PdAu (R-3m) (+2.4% biaxial strain in the (0001) plane) was studied in PBEsol, where its minimum optical phonon frequency ω_min at the Γ point (imaginary modes negative) equals 92.41 cm⁻¹.

Within RPBE, Hf6BiSb (P-6m2) is found to have a calculated energy gap of 0.00 eV.

Within PBE, a sheet of GeSe (-1% biaxial strain in its plane) is found to have an E_strain of 1.478 meV per atom and a mean normal membrane stress (tension positive) of -0.575 N/m.

Within PBEsol, barium stannate (Cmmm) (on the lattice of PbSnO3) is found to have a calculated minimum direct energy gap of 1.594 eV. Experimentally, unstrained BaSnO3 (cubic perovskite, Pm-3m) has a smallest direct gap of 3.57 eV (single crystal, 300 K, STEM-EELS).

WAlN2 (P3m1) (+1.2% biaxial strain in the (0001) plane) was studied in r2SCAN, where its volume equals 11.3 A^3/atom.

GeSi2O6 (C222) (-1.5% biaxial strain in the (001) plane) was studied in SevenNet-0 (machine-learned potential), where its E_strain equals 2.466 meV per atom and its half-trace of the in-plane stress tensor (compression negative) equals -1.754 GPa.

Within PBE, NaLaFeTaO6 (F-43m) is found to have a calculated energy gap of 0.00 eV.

InAlGa2N3P (Pm) (-3% biaxial strain in the (001) plane) was studied in LDA, where its E_strain equals 22.55 meV per atom and its half-trace of the in-plane stress tensor (compression negative) equals -8.858 GPa.